First-principles data

Within SCAN+rVV10, Te3SeO8 in Pm, monoclinic is found to have a formation energy of -1.07 eV/atom.

Within DFT-r2SCAN, BiIr2Ti2Sb in P-4m2, tetragonal is found to have a volume of 19.9 Å³/atom.

ZrCaSiGeO7 in P1, triclinic was studied in r2SCAN+D3(BJ)-ATM (remark: doubtful), where its hole mass (harmonic mean over directions) equals 3.173 m_e.

Within optB88-vdW, Sn3Si2 in I41/amd is found to have a density of states within about 0.2 eV of the Fermi level of 0.088 states/eV per atom.

Within DFT-PBEsol, GaBiO3 in Cm, monoclinic (at 6 GPa) (remark: doubtful: two programs disagree under PBEsol) is found to have a static dielectric constant of 98.1.

Within Stillinger-Weber (force field), cadmium selenide (CdSe) in P3121, trigonal is found to have a volume of 26.7 Å³/atom. In the lab, CdSe (P63mc) shows a volume of 28.05 Å³/atom (diffraction).

Within r2SCAN+rVV10, Cu2PbSrO2Te2 in P3m1, trigonal is found to have a density of states within about 0.2 eV of the Fermi level of 0.542 states/eV per atom.

Within PET-OMAD-S (machine-learned potential), ZnHg5Se2Te4 in P3m1, trigonal (remark: without LO-TO splitting) is found to have a highest zone-center phonon frequency of 183 cm-1.

Within PET-OMat-S (machine-learned potential), Rh2B3 in P63/mmc is found to have a formation energy of -0.16 eV/atom.

Within r2SCAN+D3(BJ), PSeBr in R3m is found to have a computed smallest direct gap of 1.164 eV.

Within DFT-r2SCAN, Sr2Ca2Mg2AsP3 in Cm is found to have a density of 3.101 g/cm³, a mean distance to the nearest neighbour of 2.764 Å, a lattice constant a of 16.79 Å, a lattice constant b of 4.304 Å, a lattice constant c of 6.994 Å and a β of the conventional cell of 90.12 °.

Within DFT-HSE06, PdSrO3 in C2/m, monoclinic (+2% biaxial strain in the (010) plane, other dimensions held) is found to have a computed smallest direct gap of 3.335 eV.

Within TASK, PbMgCs2Se2S2 in C2, monoclinic is found to have a hole mass (harmonic mean over directions) of 1.060 m_e.

Within DFT-r2SCAN, Mg4Mn4Si3Ge in I4mm (+0.5% uniaxial strain along [110]) (remark: not the ground state; doubtful: the cells may be in different spin or electronic states, so their differences needn't come from the stated change) is found to have a lattice constant a of 5.525 Å, a lattice constant c of 12.90 Å, a density of 3.997 g/cm³, a mean distance to the nearest neighbour of 2.556 Å, a shortest distance from Mg to its first shell of neighbours of 2.717 Å and a longest distance from Mg to its first shell of neighbours of 2.958 Å.

Within DFT-PBEsol, SnPdTe2 in R-3m, rhombohedral is found to have an elastic constant C13 of 61.77 GPa, an elastic constant C33 of 92.57 GPa, an elastic constant C44 of 51.07 GPa, a Drude plasma energy (mean over directions) of 6.950 eV, a Drude plasma energy (in the basal plane) of 6.732 eV and a Drude plasma energy (along c) of 7.366 eV.

zinc-blende AlAs in F-43m (+1.5% biaxial strain in the (001) plane) was studied in GLLB-SC, where its computed smallest direct gap equals 3.036 eV. In experiments on unstrained AlAs (zinc blende, F-43m), the smallest direct gap is 3.03 eV (300 K).

GaAlSc2 in Fm-3m, cubic was studied in RPA@r2SCAN, where its formation energy equals -0.51 eV/atom.

Within DFT-HSE06, CoPtSi4 in P4/mmm (at 6 GPa) is found to have a computed band gap of 0.00 eV.

Within DFT-r2SCAN, ScLuB2O6 in R-3, rhombohedral (-0.5% uniaxial strain along [0001]) is found to have a lowest optical phonon at the zone centre (negative if imaginary) of 132.2 cm⁻¹.

Cu4RhMo in F-43m, cubic was studied in DFT-PBEsol, where its lowest optical phonon at the zone centre (negative if imaginary) equals 93.88 cm⁻¹, its electron-phonon coupling constant λ equals 0.816 and its electrons' mean free path at 300 K equals 1.718 nm.

Within PET-OMAD-S (machine-learned potential), Sn2PbBeTe4 in P2/m, monoclinic is found to have a shear modulus (Hill average) of 20.34 GPa, a Young's modulus (Hill average) of 53.41 GPa, a Poisson's ratio (Hill average) of 0.313, a longitudinal speed of sound in a polycrystal of 3.252 km/s, a transverse speed of sound in a polycrystal of 1.697 km/s and an elastic Debye temperature of 185.4 K.

Within DFT-HSE06, C54 TiGe2 in Fddd (-2% biaxial strain in the (100) plane) is found to have a computed band gap of 0.00 eV. Experimentally, unstrained TiGe2 (Fddd) has a band gap of 0 eV (metallic, no gap).

Within DFT-r2SCAN, Ti10CdIn in C2/m is found to have a density of states within about 0.4 eV of the Fermi level of 1.222 states/eV per atom.

Within DFT-r2SCAN, magnesium silicide (Mg2Si) in P-62m, hexagonal is found to have a volume of 19.5 Å³/atom. When Mg2Si (Fm-3m) is measured, the volume is 21.22 Å³/atom (diffraction).

RbPCl3F in P1, triclinic (on the lattice of RbAsCl3F) was studied in DFT-r2SCAN, where its lowest optical phonon at the zone centre (negative if imaginary) equals 28.97 cm⁻¹.

GeSb2S2Te2 in R3m, rhombohedral was studied in optB88-vdW, where its bulk modulus equals 35 GPa.

Within DFT-PBEsol, InLuSe2 in Amm2, orthorhombic is found to have a density of 8.208 g/cm³, a mean distance to the nearest neighbour of 2.767 Å, a lattice constant a of 4.193 Å, a lattice constant b of 3.941 Å, a lattice constant c of 10.96 Å and a mean distance from the Lu site to its 9 nearest neighbours of 3.013 Å.

MgSrO2 in P3121, trigonal was studied in DSH, where its computed band gap equals 6.60 eV.

SnRuLu in P4/nmm, tetragonal was studied in DFT-PBEsol, where its formation energy equals -0.54 eV/atom.

Within DFT-r2SCAN, La2CuGeAl6 in P4mm, tetragonal is found to have a density of 4.741 g/cm³, a mean distance to the nearest neighbour of 2.682 Å, a lattice constant a of 4.270 Å, a lattice constant c of 11.06 Å and a mean distance from the Ge site to its 5 nearest neighbours of 2.649 Å.

Within DFT-PBEsol, ZnFe3 in P4/mmm, tetragonal (remark: doubtful: it relaxed to a cell whose proportions differ from the given one's by over 8%; without LO-TO splitting) is found to have a highest zone-center phonon frequency of 263 cm-1.

Within MACE-MPA-0 (machine-learned potential), AlNi2Mg in P63/mmc, hexagonal is found to have a formation energy of -0.36 eV/atom.